Relaxed structures from a DFT study of interstitial Pd in Pb2ZrTiO6 (R3m)

They can include metastable forms and reference structures, such as a clean host or a free molecule. Learned potentials proposed many of the starting structures, and made any amorphous part.

A periodic cell (36 O, 12 Pb, 1 Pd, 6 Ti and 6 Zr atoms, charge +2), relaxed in HSE06 with forces of up to 0.29 eV/Å left:
61
Lattice="5.7339 -6.621 -4.7477 -2.867 8.2762 -4.7477 5.7339 6.621 4.7477" pbc="T T T"
O 4.21 2.451 -7.623
Pd 1.394 4.113 -6.419
Ti 2.963 1.575 -6.278
O 4.262 0.797 -5.291
O 2.811 3.238 -5.267
O 1.376 5.793 -5.294
O 4.363 5.79 -5.29
O 7.16 5.76 -5.33
O 5.633 -1.711 -5.225
Pb 3.101 -1.612 -4.842
Pb 5.767 3.461 -4.817
Zr 5.784 0.083 -3.881
Zr 2.868 4.946 -3.927
Zr 8.578 5.037 -3.86
Pb 6.286 -3.005 -3.035
O 4.185 -0.802 -2.874
O 5.676 1.792 -2.879
O 4.279 4.027 -2.862
O 6.995 4.179 -2.87
O 2.786 6.683 -2.893
O 8.534 6.758 -2.864
O 4.199 9.014 -2.892
O 7.23 -0.852 -2.832
O 1.291 4.149 -2.797
O 1.51 9.017 -2.835
O 7.165 9.07 -2.804
Pb 8.747 1.62 -2.46
Pb 3.086 1.776 -2.519
Pb 0.198 6.533 -2.504
Pb 5.806 6.7 -2.429
Ti 2.817 -1.561 -1.509
Ti 8.662 -1.645 -1.486
Ti 0.063 3.313 -1.533
Ti 5.778 3.33 -1.518
Ti 2.834 8.283 -1.534
O 8.588 -0.015 -0.558
O 10.017 2.444 -0.558
O 4.292 2.456 -0.589
O 7.128 2.493 -0.571
O 1.433 7.398 -0.593
O 7.186 7.364 -0.565
O 2.817 -0.028 -0.52
O 1.352 2.474 -0.485
O 5.601 4.943 -0.542
O 4.263 7.438 -0.547
O 2.855 9.885 -0.525
O 4.28 12.413 -0.547
Pb 3.128 5.071 -0.166
Pb 5.825 -0.081 -0.073
Pb 0.113 0.147 -0.068
Pb 5.327 9.735 0.05
Zr 8.536 1.64 0.759
Zr 2.966 1.625 0.861
Zr 5.839 6.591 0.874
O 2.884 3.405 1.861
O 8.597 3.357 1.928
O 7.208 5.644 1.937
O 4.226 5.761 1.872
O 5.662 8.334 1.929
O 4.275 10.698 1.948
Pb 5.804 3.394 2.324

A periodic cell (36 O, 12 Pb, 1 Pd, 6 Ti and 6 Zr atoms, charge +1, net moment 1 μB), relaxed in HSE06 with forces of up to 0.30 eV/Å left:
61
Lattice="5.7339 -6.621 -4.7477 -2.867 8.2762 -4.7477 5.7339 6.621 4.7477" pbc="T T T"
O 4.262 2.45 -7.627
O 3.035 0.003 -7.493
Pb 3.35 4.808 -7.123
Ti 2.842 1.664 -6.273
O 5.853 -1.655 -5.345
O 4.411 0.897 -5.308
O 2.977 3.278 -5.288
O 7.217 5.839 -5.298
O 1.429 5.845 -5.184
O 4.387 5.795 -5.242
Pb 5.671 3.261 -4.769
Pb 2.965 8.183 -4.81
Pd 4.331 -2.513 -4.014
Zr 8.607 4.972 -3.979
Zr 5.726 0.003 -3.879
Zr 2.829 4.923 -3.858
O 7.254 -0.902 -2.872
O 5.853 1.748 -2.861
O 4.43 4.027 -2.879
O 4.303 8.946 -2.904
O 1.426 4.003 -2.818
O 7.207 4.079 -2.804
O 3.023 6.635 -2.805
O 1.558 8.95 -2.849
O 7.284 8.973 -2.845
O 4.24 -0.764 -2.71
Pb 5.453 6.704 -2.568
Pb 2.741 1.559 -2.494
Pb 8.453 1.729 -2.472
Pb -0.166 6.622 -2.482
Ti 0.067 3.269 -1.597
Ti 2.953 -1.664 -1.462
Ti 8.695 -1.613 -1.481
Ti 5.662 3.256 -1.517
Ti 2.829 8.283 -1.485
Pb 8.107 5.165 -0.743
O 8.572 -0.02 -0.561
O 1.434 2.434 -0.558
O 4.343 2.423 -0.559
O 10.112 2.37 -0.585
O 7.178 2.48 -0.552
O 5.743 4.926 -0.565
O 4.383 7.496 -0.572
O 2.996 9.91 -0.563
O 2.792 -0.018 -0.54
O 1.559 7.443 -0.475
O 7.29 7.42 -0.494
O 4.344 12.427 -0.519
Pb 0.133 0.127 -0.086
Pb 5.592 9.919 -0.134
Pb 2.768 5 -0.03
Zr 2.998 1.613 0.854
Zr 8.638 1.629 0.866
Zr 5.69 6.623 0.876
O 2.844 3.349 1.902
O 4.219 5.71 1.887
O 7.161 5.681 1.911
O 5.822 8.343 1.894
O 4.437 10.692 1.859
O 8.526 3.283 2.063
Pb 5.959 3.526 2.208

A periodic cell (36 O, 12 Pb, 1 Pd, 6 Ti and 6 Zr atoms), relaxed in HSE06 with forces of up to 0.14 eV/Å left:
61
Lattice="5.7339 -6.621 -4.7477 -2.867 8.2762 -4.7477 5.7339 6.621 4.7477" pbc="T T T"
O 4.248 2.448 -7.648
Pb 3.337 4.779 -7.145
Ti 2.844 1.647 -6.274
O 4.416 0.889 -5.305
O 3 3.277 -5.296
O 1.318 5.782 -5.16
O 7.122 5.827 -5.204
O 4.313 5.87 -5.227
Pb 5.679 3.213 -4.77
Pd 4.414 -2.544 -4.119
Zr 8.608 4.962 -3.958
Zr 5.721 -0.032 -3.909
Zr 2.836 4.967 -3.89
O 4.326 8.869 -2.956
O 7.263 -0.886 -2.893
O 1.493 3.916 -2.863
O 4.43 4.024 -2.895
O 5.819 1.699 -2.827
O 7.221 4.003 -2.8
O 1.579 8.99 -2.842
O 7.235 8.986 -2.78
O 4.238 -0.88 -2.721
O 2.954 6.598 -2.717
O 8.725 6.621 -2.71
Pb 5.478 6.759 -2.574
Pb 2.73 1.66 -2.537
Pb 8.424 1.676 -2.472
Pb -0.152 6.567 -2.538
O 5.4 11.359 -2.399
Ti 0.082 3.283 -1.624
Ti 2.937 -1.672 -1.546
Ti 8.702 -1.611 -1.479
Ti 5.653 3.283 -1.529
Ti 2.832 8.279 -1.488
O 0.334 5.103 -0.731
O 2.74 0.017 -0.591
O 8.533 0.009 -0.569
O 10.108 2.386 -0.602
O 5.736 4.926 -0.573
Pb 8.116 5.163 -0.641
O 4.398 7.518 -0.551
O 3.067 9.978 -0.613
O 4.334 2.456 -0.549
O 7.146 2.463 -0.506
O 1.477 2.554 -0.524
O 4.212 12.613 -0.461
O 7.303 7.437 -0.446
O 1.566 7.592 -0.407
Pb 5.646 10.003 -0.304
Pb 0.233 -0.014 -0.166
Pb 5.952 0.006 -0.11
Pb 2.722 4.906 -0.091
Zr 3 1.6 0.841
Zr 8.7 1.699 0.867
Zr 5.67 6.629 0.884
O 7.193 5.61 1.834
O 2.825 3.342 1.93
O 4.491 10.756 1.862
O 4.248 5.734 1.968
O 5.876 8.266 2.014
Pb 5.944 3.428 2.216

A periodic cell (36 O, 12 Pb, 1 Pd, 6 Ti and 6 Zr atoms, charge +4), relaxed in DD-RSH-CAM with forces of up to 0.16 eV/Å left:
61
Lattice="5.7339 -6.621 -4.7477 -2.867 8.2762 -4.7477 5.7339 6.621 4.7477" pbc="T T T"
O 4.15 2.556 -7.615
O 2.993 0.1 -7.512
Ti 2.826 1.657 -6.233
O 4.454 0.995 -5.299
O 3.005 3.356 -5.277
O 5.694 -1.641 -5.24
O 4.307 5.824 -5.228
O 7.134 5.841 -5.211
O 1.36 5.855 -5.225
O 1.691 0.869 -4.959
Pb 5.538 3.187 -4.846
Pb -2.687 8.137 -4.8
Zr 2.782 5.035 -3.999
Zr 5.568 0.023 -3.838
Zr 8.534 4.932 -3.823
O 3.015 6.763 -2.872
O 7.113 -0.844 -2.805
O 3.979 -0.648 -2.835
Pb 2.498 1.035 -2.766
O 5.797 1.796 -2.834
O 4.164 9.173 -2.842
O 1.431 4.134 -2.722
O 4.303 4.147 -2.745
O 7.083 4.128 -2.734
O 1.467 9.034 -2.705
O 7.182 9.004 -2.628
Pb 5.976 -3.49 -2.542
Pb 5.511 6.485 -2.49
Pb 8.4 1.53 -2.413
Pb -0.148 6.48 -2.403
Pb 2.999 11.4 -2.421
Pd 2.864 3.356 -1.616
Ti -0.178 3.29 -1.478
Ti 5.825 3.297 -1.499
Ti 2.812 8.254 -1.5
Ti 2.826 -1.769 -1.424
Ti 8.625 -1.711 -1.37
O 4.416 7.526 -0.581
O 2.659 0.003 -0.521
O 8.469 -0.007 -0.486
O 7.152 2.524 -0.504
O 10.038 2.501 -0.451
O 1.425 2.577 -0.514
O 4.292 2.554 -0.496
O 5.806 4.987 -0.518
O 2.942 9.903 -0.498
O 4.258 12.431 -0.5
O 1.645 7.278 -0.428
Pb 8.402 4.788 -0.099
Pb 5.884 -0.017 -0.024
Pb 5.558 9.736 -0.047
Pb 2.55 5.183 0.244
Zr 5.552 6.54 0.847
Zr 2.918 1.594 0.903
Zr 8.682 1.599 0.969
O 2.695 3.422 1.923
O 8.471 3.438 1.939
O 4.011 5.785 1.851
O 5.769 8.352 1.93
O 7.107 5.812 1.984
O 4.404 10.73 1.957

A periodic cell (36 O, 12 Pb, 1 Pd, 6 Ti and 6 Zr atoms, charge +3, net moment 1 μB), relaxed in DD-RSH-CAM with forces of up to 0.11 eV/Å left:
61
Lattice="5.7339 -6.621 -4.7477 -2.867 8.2762 -4.7477 5.7339 6.621 4.7477" pbc="T T T"
O 4.192 2.48 -7.602
Pd 1.339 4.09 -6.383
Ti 2.938 1.548 -6.246
O 5.613 -1.694 -5.264
O 4.26 0.812 -5.267
O 2.759 3.24 -5.254
O 7.127 5.737 -5.317
O 1.341 5.76 -5.278
O 4.315 5.751 -5.349
Pb 3.05 -1.583 -4.788
Pb 5.74 3.467 -4.783
Pb 2.993 8.185 -4.812
Zr 5.755 0.073 -3.866
Zr 2.843 4.947 -3.875
Zr 8.55 5.072 -3.869
O 7.187 -0.941 -2.851
O 4.172 -0.826 -2.858
O 4.311 4.017 -2.889
O 7.039 4.111 -2.868
O 2.838 6.698 -2.871
O 4.188 9.033 -2.93
Pb 6.333 -3.021 -2.77
O 5.678 1.757 -2.838
O 8.576 6.763 -2.844
O 1.521 9.042 -2.795
O 7.138 9.076 -2.783
O 1.314 4.164 -2.746
Pb 3.065 1.773 -2.492
Pb 8.634 1.792 -2.468
Pb 0.15 6.465 -2.448
Pb 5.755 6.724 -2.382
Ti 8.715 -1.605 -1.499
Ti 2.795 -1.548 -1.5
Ti 0.052 3.305 -1.467
Ti 5.746 3.335 -1.509
Ti 2.81 8.26 -1.538
O 8.531 -0.034 -0.555
O 9.991 2.449 -0.598
O 4.26 2.496 -0.577
O 7.124 2.496 -0.578
O 5.596 4.954 -0.562
O 7.207 7.332 -0.558
O 1.464 7.396 -0.565
O 4.335 7.513 -0.559
O 4.253 12.448 -0.561
O 2.794 -0.018 -0.513
O 1.326 2.467 -0.468
O 2.953 9.9 -0.546
Pb 3.089 4.996 -0.119
Pb 0.148 0.172 -0.024
Pb 5.282 9.702 0.098
Zr 8.534 1.629 0.738
Zr 2.965 1.59 0.883
Zr 5.803 6.573 0.891
O 2.816 3.4 1.847
O 4.203 5.731 1.89
O 7.221 5.656 1.924
O 5.676 8.362 1.867
O 4.288 10.671 1.866
O 8.574 3.328 1.953
Pb 5.865 3.299 2.338

A periodic cell (36 O, 12 Pb, 1 Pd, 6 Ti and 6 Zr atoms, charge +2), relaxed in DD-RSH-CAM with forces of up to 0.14 eV/Å left:
61
Lattice="5.7339 -6.621 -4.7477 -2.867 8.2762 -4.7477 5.7339 6.621 4.7477" pbc="T T T"
O 4.212 2.441 -7.622
Pd 1.394 4.112 -6.433
Ti 2.956 1.574 -6.271
O 4.256 0.8 -5.291
O 2.805 3.241 -5.283
O 1.365 5.778 -5.303
O 4.36 5.799 -5.303
O 7.157 5.763 -5.331
O 5.637 -1.71 -5.242
Pb 3.115 -1.61 -4.819
Pb 5.763 3.467 -4.789
Pb 2.95 8.183 -4.796
Zr 5.781 0.095 -3.879
Zr 2.855 4.94 -3.922
Zr 8.575 5.044 -3.848
Pb 6.303 -2.995 -3.026
O 7.231 -0.861 -2.85
O 4.196 -0.819 -2.88
O 5.673 1.792 -2.872
O 4.285 4.028 -2.877
O 6.999 4.168 -2.872
O 2.774 6.681 -2.899
O 8.535 6.757 -2.854
O 4.197 9 -2.906
O 1.294 4.133 -2.793
O 1.516 9.018 -2.842
O 7.163 9.08 -2.817
Pb 8.75 1.631 -2.454
Pb 3.092 1.785 -2.498
Pb 0.2 6.526 -2.485
Pb 5.802 6.706 -2.405
Ti 2.819 -1.563 -1.508
Ti 8.66 -1.644 -1.484
Ti 0.06 3.308 -1.526
Ti 5.78 3.328 -1.515
Ti 2.833 8.287 -1.535
O 8.589 -0.01 -0.578
O 10.003 2.449 -0.573
O 4.285 2.472 -0.593
O 7.128 2.491 -0.581
O 5.611 4.948 -0.556
O 1.43 7.407 -0.6
O 4.26 7.438 -0.566
O 7.178 7.373 -0.569
O 4.27 12.428 -0.559
O 2.831 -0.027 -0.53
O 1.342 2.472 -0.487
O 2.866 9.891 -0.549
Pb 3.155 5.08 -0.143
Pb 0.122 0.157 -0.037
Pb 5.309 9.726 0.071
Zr 8.526 1.636 0.756
Zr 2.967 1.617 0.866
Zr 5.842 6.587 0.885
O 8.596 3.347 1.925
O 2.873 3.398 1.863
O 4.234 5.748 1.87
O 7.224 5.656 1.934
O 5.656 8.332 1.924
O 4.28 10.697 1.931
Pb 5.806 3.392 2.343

A periodic cell (36 O, 12 Pb, 1 Pd, 6 Ti and 6 Zr atoms, charge +1, net moment 1 μB), relaxed in DD-RSH-CAM:
61
Lattice="5.7339 -6.621 -4.7477 -2.867 8.2762 -4.7477 5.7339 6.621 4.7477" pbc="T T T"
O 4.268 2.452 -7.631
O 3.028 0.014 -7.506
Pb 3.37 4.799 -7.097
Ti 2.847 1.667 -6.268
O 5.856 -1.668 -5.341
O 4.392 0.87 -5.316
O 2.981 3.272 -5.29
O 4.392 5.794 -5.259
O 7.214 5.825 -5.303
O 1.423 5.829 -5.193
Pb 2.962 8.183 -4.785
Pb 5.681 3.286 -4.743
Pd 4.336 -2.514 -4.018
Zr 8.612 4.98 -3.978
Zr 5.721 0.014 -3.867
Zr 2.828 4.909 -3.857
O 7.262 -0.881 -2.882
O 5.832 1.764 -2.872
O 4.441 4.05 -2.872
O 4.314 8.94 -2.903
O 1.578 8.964 -2.851
O 7.303 8.989 -2.853
O 1.416 4.004 -2.825
O 7.209 4.08 -2.813
O 3.018 6.647 -2.838
O 4.246 -0.775 -2.708
Pb 5.421 6.709 -2.55
Pb 2.744 1.519 -2.471
Pb 8.463 1.737 -2.436
Pb -0.165 6.611 -2.445
Ti 0.075 3.263 -1.603
Ti 2.968 -1.671 -1.461
Ti 8.705 -1.617 -1.476
Ti 5.655 3.249 -1.512
Ti 2.821 8.291 -1.475
Pb 8.092 5.181 -0.753
O 8.585 -0.032 -0.556
O 1.426 2.408 -0.584
O 4.337 2.428 -0.566
O 10.109 2.377 -0.598
O 7.177 2.466 -0.566
O 5.764 4.914 -0.561
O 4.357 7.466 -0.579
O 2.996 9.899 -0.552
O 2.808 -0.025 -0.539
O 7.28 7.414 -0.523
O 1.535 7.453 -0.498
O 4.345 12.419 -0.54
Pb 0.125 0.134 -0.061
Pb 5.591 9.934 -0.109
Pb 2.762 4.998 -0.003
Zr 3.011 1.611 0.863
Zr 8.644 1.623 0.875
Zr 5.679 6.629 0.881
O 2.826 3.357 1.878
O 4.218 5.704 1.889
O 7.159 5.706 1.906
O 5.803 8.358 1.872
O 4.443 10.702 1.851
O 8.521 3.294 2.041
Pb 5.985 3.549 2.217

A periodic cell (36 O, 12 Pb, 1 Pd, 6 Ti and 6 Zr atoms), relaxed in DD-RSH-CAM with forces of up to 0.13 eV/Å left:
61
Lattice="5.7339 -6.621 -4.7477 -2.867 8.2762 -4.7477 5.7339 6.621 4.7477" pbc="T T T"
O 4.254 2.471 -7.648
Pb 3.35 4.77 -7.136
Ti 2.849 1.65 -6.272
O 4.395 0.855 -5.321
O 2.992 3.268 -5.3
O 4.321 5.838 -5.259
O 1.321 5.772 -5.175
O 7.134 5.821 -5.226
Pb 5.678 3.223 -4.739
Pd 4.404 -2.567 -4.081
Zr 5.698 -0.036 -3.882
Zr 2.843 4.955 -3.884
Zr 8.601 4.961 -3.94
O 4.336 8.884 -2.956
O 7.26 -0.873 -2.904
O 5.815 1.723 -2.865
O 1.47 3.947 -2.867
O 4.437 4.03 -2.875
O 7.207 4.02 -2.805
O 2.974 6.633 -2.775
O 8.733 6.65 -2.753
O 1.599 9.012 -2.839
O 7.259 8.991 -2.79
O 4.223 -0.847 -2.696
Pb 2.711 1.662 -2.503
Pb -0.134 6.556 -2.484
Pb 5.46 6.765 -2.545
O 5.436 11.401 -2.458
Pb 8.428 1.67 -2.442
Ti 0.066 3.27 -1.628
Ti 2.95 -1.657 -1.518
Ti 8.706 -1.627 -1.476
Ti 5.659 3.273 -1.518
Ti 2.825 8.285 -1.48
O 0.316 5.081 -0.713
O 2.73 0 -0.557
O 8.523 -0.018 -0.558
O 4.338 2.438 -0.566
O 10.103 2.371 -0.636
O 1.475 2.524 -0.566
O 5.767 4.902 -0.555
Pb 8.123 5.168 -0.626
O 4.383 7.49 -0.571
O 3.068 9.958 -0.593
O 7.162 2.437 -0.536
O 7.295 7.412 -0.496
O 1.547 7.567 -0.451
O 4.219 12.565 -0.486
Pb 5.642 10.039 -0.28
Pb 0.244 -0.021 -0.111
Pb 5.949 -0.002 -0.078
Pb 2.689 4.929 -0.073
Zr 3.021 1.608 0.859
Zr 8.717 1.68 0.878
Zr 5.656 6.632 0.895
O 7.187 5.64 1.838
O 2.811 3.363 1.893
O 4.493 10.767 1.862
O 4.23 5.744 1.969
O 5.864 8.312 1.95
Pb 5.982 3.454 2.232

A periodic cell (36 O, 12 Pb, 1 Pd, 6 Ti and 6 Zr atoms, charge +2), relaxed in HSE06 with forces of up to 0.16 eV/Å left:
61
Lattice="5.7339 -6.621 -4.7477 -2.867 8.2762 -4.7477 5.7339 6.621 4.7477" pbc="T T T"
O 4.248 2.374 -7.635
Pd 1.397 4.113 -6.426
Ti 2.937 1.567 -6.268
O 4.256 0.784 -5.288
O 2.832 3.251 -5.288
O 7.137 5.748 -5.295
O 1.353 5.773 -5.271
O 4.324 5.829 -5.304
O 5.678 -1.721 -5.234
Pb 3.068 -1.626 -4.818
Pb 5.786 3.465 -4.812
Zr 5.758 0.106 -3.876
Zr 2.867 4.967 -3.928
Zr 8.607 5.05 -3.87
Pb 6.263 -2.967 -3.004
O 4.231 -0.884 -2.868
O 7.258 -0.853 -2.879
O 5.718 1.786 -2.856
O 4.318 4.038 -2.889
O 7.049 4.134 -2.875
O 2.778 6.679 -2.874
O 1.491 8.99 -2.858
O 4.192 9.008 -2.895
O 1.363 4.034 -2.795
O 8.502 6.732 -2.829
O 7.192 9.077 -2.821
Pb 8.657 1.746 -2.456
Pb 2.93 1.89 -2.51
Pb 0.166 6.714 -2.521
Pb 5.827 6.645 -2.424
Ti 8.673 -1.637 -1.481
Ti 2.835 -1.545 -1.521
Ti 5.74 3.321 -1.513
Ti 0.041 3.36 -1.529
Ti 2.855 8.286 -1.54
O 8.587 -0.012 -0.567
O 4.275 2.498 -0.588
O 7.123 2.484 -0.569
O 9.997 2.475 -0.552
O 5.639 4.966 -0.588
O 1.415 7.43 -0.602
O 7.172 7.405 -0.559
O 2.873 9.903 -0.555
O 4.253 12.45 -0.558
O 2.841 -0.024 -0.541
O 1.348 2.432 -0.487
O 4.24 7.432 -0.53
Pb 5.831 -0.073 -0.08
Pb 0.13 0.182 -0.098
Pb 3.077 5.13 -0.144
Pb 5.353 9.69 0.077
Zr 8.545 1.625 0.761
Zr 2.951 1.649 0.857
Zr 5.811 6.575 0.887
O 8.566 3.333 1.942
O 2.862 3.386 1.886
O 4.256 5.683 1.877
O 7.252 5.665 1.901
O 5.678 8.301 1.939
O 4.302 10.677 1.946
Pb 5.824 3.376 2.323

A periodic cell (36 O, 12 Pb, 6 Ti and 6 Zr atoms), relaxed in DD-RSH-CAM with forces of up to 0.14 eV/Å left:
60
Lattice="5.7339 -6.621 -4.7477 -2.867 8.2762 -4.7477 5.7339 6.621 4.7477" pbc="T T T"
O 4.243 2.465 -7.66
Ti 2.811 1.656 -6.234
O 5.738 -1.661 -5.34
O 4.314 0.83 -5.342
O 2.929 3.296 -5.333
O 1.402 5.81 -5.283
O 4.312 5.787 -5.34
O 7.152 5.813 -5.309
Pb 5.652 3.285 -4.739
Pb -2.745 8.278 -4.743
Zr 5.659 -0.017 -3.866
Zr 2.835 4.968 -3.879
Zr 8.552 4.969 -3.878
O 4.16 -0.883 -2.867
O 7.195 -0.884 -2.896
O 5.766 1.735 -2.896
O 7.118 4.038 -2.863
O 1.383 4.056 -2.881
O 4.399 4.084 -2.894
O 2.976 6.703 -2.879
O 8.709 6.716 -2.882
O 1.559 9.038 -2.86
O 4.282 9.033 -2.907
O 7.271 9.027 -2.862
Pb 5.963 -3.338 -2.436
Pb 2.727 1.718 -2.41
Pb 8.391 1.702 -2.435
Pb -0.167 6.59 -2.422
Pb 5.553 6.708 -2.438
Ti 2.936 -1.645 -1.478
Ti 8.643 -1.635 -1.481
Ti -0.053 3.305 -1.49
Ti 5.684 3.346 -1.489
Ti 2.799 8.288 -1.485
O 2.806 -0.01 -0.578
O 8.539 -0.017 -0.578
O 1.397 2.478 -0.589
O 4.286 2.49 -0.591
O 7.126 2.465 -0.581
O 10.03 2.496 -0.577
O 5.724 4.946 -0.571
O 1.479 7.453 -0.553
O 4.317 7.459 -0.595
O 7.208 7.454 -0.552
O 2.928 9.919 -0.573
O 4.306 12.424 -0.59
Pb 5.858 0.026 0.008
Pb 2.76 4.979 0.01
Pb 8.474 4.991 0.02
Pb 5.666 9.942 0.018
Zr 2.941 1.639 0.874
Zr 8.671 1.672 0.878
Zr 5.655 6.636 0.884
O 7.173 5.732 1.846
O 2.766 3.394 1.85
O 8.501 3.401 1.876
O 4.171 5.722 1.873
O 5.737 8.379 1.862
O 4.407 10.748 1.853
Pb 5.911 3.373 2.332

A periodic cell (36 O, 12 Pb, 1 Pd, 6 Ti and 6 Zr atoms, charge +3, atomic moments summing to 0.9 μB), relaxed in r2SCAN:
61
Lattice="5.7339 -6.621 -4.7477 -2.867 8.2762 -4.7477 5.7339 6.621 4.7477" pbc="T T T"
O 4.203 2.473 -7.62
Ti 2.868 1.664 -6.283
O 5.689 -1.624 -5.315
O 2.948 3.368 -5.337
O 1.386 5.799 -5.257
O 7.173 5.81 -5.268
O 4.296 5.887 -5.263
O 4.293 0.907 -5.244
Pb 5.7 3.193 -4.859
Zr 2.867 5.04 -4.014
Zr 5.724 -0.005 -3.909
Zr 8.594 4.944 -3.88
O 4.194 -0.857 -2.858
O 5.689 1.77 -2.85
O 2.807 6.76 -2.899
O 7.262 -0.797 -2.83
Pb 2.89 1.027 -2.821
O 1.381 4.134 -2.811
O 7.072 4.088 -2.845
O 4.354 4.194 -2.776
O 8.589 6.718 -2.822
O 4.237 9.041 -2.797
O 1.536 9.129 -2.83
O 7.256 9.074 -2.798
Pb 5.92 -3.422 -2.573
Pb 0.01 6.531 -2.482
Pb 5.734 6.555 -2.469
Pb 8.604 1.573 -2.424
Pd 2.868 3.397 -1.647
Ti 2.862 8.313 -1.573
Ti 2.84 -1.773 -1.477
Ti 8.64 -1.691 -1.462
Ti -0.119 3.307 -1.535
Ti 5.857 3.31 -1.524
O 2.909 0.017 -0.585
O 5.858 4.998 -0.559
O 2.893 9.937 -0.558
O 8.642 0.023 -0.549
O 1.404 2.548 -0.523
O 7.173 2.484 -0.524
O 4.326 2.602 -0.486
O 10.002 2.557 -0.502
O 1.465 7.432 -0.527
O 4.256 7.38 -0.544
O 4.266 12.474 -0.507
O 7.18 7.575 -0.448
Pb 5.689 -0.042 -0.117
Pb 8.618 4.775 -0.132
Pb 5.746 9.796 -0.111
Pb 2.846 5.411 0.09
Zr 5.745 6.605 0.848
Zr 2.878 1.642 0.855
Zr 8.617 1.589 0.915
O 8.515 3.415 1.904
O 4.219 5.75 1.907
O 7.252 5.807 1.937
O 5.666 8.392 1.895
O 4.413 10.767 1.908
O 2.778 3.393 1.962
Pb 5.701 3.231 2.261
Pb 5.776 6.517 4.67

A periodic cell (36 O, 12 Pb, 1 Pd, 6 Ti and 6 Zr atoms, charge +1, atomic moments summing to 1 μB), relaxed in r2SCAN:
61
Lattice="5.7339 -6.621 -4.7477 -2.867 8.2762 -4.7477 5.7339 6.621 4.7477" pbc="T T T"
O 4.306 2.348 -7.543
Ti 2.924 1.614 -6.355
O 5.634 -1.666 -5.276
O 4.304 0.785 -5.275
O 2.993 3.32 -5.337
O 1.559 5.878 -5.299
O 7.267 5.857 -5.309
O 4.439 5.769 -5.194
Pb 3.001 -1.531 -4.879
Pb 5.635 3.34 -4.824
Pd 1.457 2.455 -4.007
Zr 5.86 -0.036 -3.899
Zr 2.864 4.971 -3.891
Zr 8.566 4.965 -3.885
O 4.256 -0.867 -2.869
O 4.382 4.05 -2.853
O 7.085 4.062 -2.857
O 3.007 6.711 -2.851
O 1.57 8.995 -2.877
O 7.305 9.036 -2.869
O 7.283 -0.992 -2.835
O 5.725 1.699 -2.827
O 8.702 6.682 -2.838
O 4.336 9.04 -2.788
O 3.04 -3.309 -2.727
O 1.366 4.21 -2.703
Pb 8.794 1.857 -2.559
Pb 5.575 -3.313 -2.52
Pb -0.119 6.544 -2.525
Pb 5.589 6.682 -2.503
Pb 3.354 1.488 -2.375
Ti 8.569 -1.656 -1.503
Ti 2.842 -1.646 -1.543
Ti 0.066 3.307 -1.48
Ti 5.817 3.35 -1.506
Ti 2.802 8.227 -1.536
Pb 5.258 10.124 -0.748
O 8.741 -0.013 -0.556
O 5.684 4.957 -0.557
O 7.241 7.325 -0.572
O 1.473 7.382 -0.556
O 2.865 9.902 -0.557
O 2.985 -0.03 -0.523
O 4.384 2.497 -0.467
O 7.216 2.527 -0.541
O 10.077 2.499 -0.493
O 4.317 7.456 -0.531
O 4.425 12.387 -0.467
O 1.436 2.545 -0.428
Pb 5.651 -0.06 -0.072
Pb 2.963 4.874 -0.108
Zr 8.601 1.659 0.762
Zr 2.831 1.619 0.878
Zr 5.755 6.592 0.853
O 4.289 5.636 1.857
O 7.273 5.661 1.914
O 4.3 10.636 1.934
O 3.025 3.323 1.972
O 5.651 8.246 2.084
Pb 5.474 3.386 2.155
Pb 5.593 6.601 4.568
